When SnCdK2Cl6 (R-3) is calculated with DFT-PBEsol, the average volume per atom is 28.8 Å3/atom. We ran hybrid DFT (HSE06) on ZnGeN2 (zinc germanium nitride) (R-3m) and found that its average volume per atom is 9.5 Å3/atom. Experimentally, ZnGeN2 (Pna21) has a volume of 11.40 Å³/atom (diffraction). We ran PET-OMat-S (machine-learned potential) on L21 SnCo2Mn (under biaxial strain of +3% in the (001) plane) and found that its average volume per atom is 13.8 Å3/atom. As measured, unstrained SnCo2Mn (Fm-3m) has a volume of 13.57 Å³/atom (diffraction). We ran vdW-DF2 on Ag3HfS4 (P-43m) and found that its average volume per atom is 32.3 Å3/atom. When AsSBr (P6_3mc) is calculated with rev-vdW-DF2, the average volume per atom is 24.4 Å3/atom. We ran r2SCAN+SOC on In4YLa3S12 (Pm) and found that its average volume per atom is 23.2 Å3/atom. When AlAuTe2 (I-42d) is calculated with hybrid DFT (HSE06), the average volume per atom is 30.0 Å3/atom. When ordered Ga0.5Al0.25In0.25As0.75Sb0.25 (Cm) is calculated with DFT (LDA), the average volume per atom is 24.9 Å3/atom. When InAu4Ag2 (Cm) is calculated with HISS, the average volume per atom is 18.0 Å3/atom. When Ti6Si2C (P4/mmm) is calculated with HISS, the average volume per atom is 14.4 Å3/atom. We ran DFT-PBEsol on Cs2YbCl4 (I4/mmm) and found that its average volume per atom is 34.4 Å3/atom. We ran DFT (r2SCAN) on PbZnS2 (R-3m) and found that its average volume per atom is 21.0 Å3/atom. We ran SG4 on VPdSi2 (P4/mmm) and found that its average volume per atom is 13.1 Å3/atom. When Mn (manganese) (R-3m) is calculated with MEAM (force field), the average volume per atom is 12.5 Å3/atom. When Mn (I-43m) is measured, the volume is 12.21 Å³/atom (298 K, diffraction). When PdAgC2 (P63/mmc) is calculated with r2SCAN+rVV10, the average volume per atom is 12.5 Å3/atom. We ran r2SCAN+rVV10 on Ga2Mn2Ge (P-3m1) and found that its average volume per atom is 15.0 Å3/atom.